DFT results

When La3SiI5 [P-1] is calculated with GGA-PBEsol, the formation energy is -1.45 eV per atom.
When orthorhombic MgGeN2 is calculated with GGA-PBEsol, the formation energy is -0.71 eV per atom.
We ran GGA-PBE on trigonal Ti3CN2 [#164] and found that its formation energy is -1.48 eV per atom.
We ran GGA-PBE on monoclinic Si3C2Ge [#5] and found that its formation energy is 0.24 eV per atom.
We ran PET-OMat-S+D3(BJ) (machine-learned potential) on a sheet of Sb2Se3 [Pnma] (1 layer) and found that its formation energy is -0.14 eV per atom.
When tetragonal AlGa4As5 [#82] is calculated with PET-OMat-S+D3(BJ) (machine-learned potential), the formation energy is -0.31 eV per atom.
When CoPt2CuAl8 [Cmmm] is calculated with GGA-PBE, the formation energy is -0.42 eV per atom.
When orthorhombic CrYO3 [#62] is calculated with DFT-LDA (remark: not the ground state; doubtful: it includes the strain energy of another functional's geometry), the formation energy is -3.16 eV per atom.
When tetragonal Co8FeSe3S5 [#107] is calculated with GGA-PBE (remark: doubtful: it includes the strain energy of another functional's geometry), the formation energy is -0.34 eV per atom.
We ran GGA-PBE on trigonal ZnHg2S2Se [#156] and found that its formation energy is -0.33 eV per atom.
When a 2D form of 3R-MoS2 [#160] (1 layer thick) is calculated with PET-OMat-S+D3(BJ) (machine-learned potential), the formation energy is -0.93 eV per atom.
We ran PET-OMat-S (machine-learned potential) on Al2PSb [Pmm2] and found that its formation energy is -0.33 eV per atom.
When trigonal Sn2GeSi [#156] is calculated with PET-OMat-S (machine-learned potential), the formation energy is 0.19 eV per atom.
We ran GGA-PBE on monoclinic ZnSnMg6O8 [#12] and found that its formation energy is -2.20 eV per atom.
Measurements on ThSiO4 (I41/amd) find a formation enthalpy of -2144 kJ/mol (powder, 298 K, oxide melt solution calorimetry). When ThSiO4 [I41/amd] is calculated with GGA-PBEsol, the formation energy is -3.42 eV per atom.
When monoclinic Zr2O2STe [#4] is calculated with GGA-PBE (remark: doubtful: it includes the strain energy of another functional's geometry), the formation energy is -2.19 eV per atom.
When monoclinic VMnSi2 [#4] is calculated with DFT-LDA (remark: doubtful: it includes the strain energy of another functional's geometry), the formation energy is -0.49 eV per atom.
When monoclinic InAl2B3Sb6 [#8] is calculated with r²SCAN+rVV10 (remark: doubtful: it includes the strain energy of another functional's geometry), the formation energy is 0.30 eV per atom.
When HfZrN2Cl2 [C2/m] is calculated with PET-OMat-S+D3(BJ) (machine-learned potential), the formation energy is -2.08 eV per atom.
Measurements on GaAs (F-43m) find a formation enthalpy of -0.384 eV/atom (298 K). When wurtzite GaAs [P63mc] is calculated with GGA-PBE, the formation energy is -0.34 eV per atom.
We ran MS2 on hexagonal Pd3Pt3Si2Ge [#174] (remark: doubtful: it includes the strain energy of another functional's geometry) and found that its formation energy is -0.64 eV per atom.
We ran SevenNet-0+D3(BJ) (machine-learned potential) on a 2D form of monoclinic Ge3Si3P4As2 [#8] (1 layer thick) and found that its formation energy is 0.00 eV per atom.
We ran MACE-MPA-0 (machine-learned potential) on orthorhombic Cs2SiAsP [#46] and found that its formation energy is -0.48 eV per atom.
We ran PBE+D3(BJ) on ZrSSe [P3m1] and found that its formation energy is -1.50 eV per atom.
When AgGa4 [Ccce] is calculated with DFT-LDA (remark: doubtful: it includes the strain energy of another functional's geometry), the formation energy is 0.04 eV per atom.
We ran GGA-PBEsol on Si7C3Ge4 [R3m] and found that its formation energy is 0.39 eV per atom.
We ran MACE-MPA-0+D3(BJ) (machine-learned potential) on triclinic Te3SeO12 [#2] and found that its formation energy is -0.87 eV per atom.
We ran PET-MAD-S 1.6 (machine-learned potential) on trigonal WNb3Hf2N6 [#156] and found that its formation energy is -1.31 eV per atom.
We ran r²SCAN+rVV10 on hexagonal AlRhTh [#189] (remark: doubtful: it includes the strain energy of another functional's geometry) and found that its formation energy is -0.94 eV per atom.
We ran PBE+D3(BJ) on monoclinic Ga4In2As5Sb [#8] (remark: doubtful: it includes the strain energy of another functional's geometry) and found that its formation energy is -0.18 eV per atom.
When TiMo2Co2Si3 [Cmcm] is calculated with r²SCAN, the formation energy is -0.54 eV per atom.
When tetragonal CuSnO2 [#99] is calculated with r²SCAN+D3(BJ), the formation energy is -0.90 eV per atom.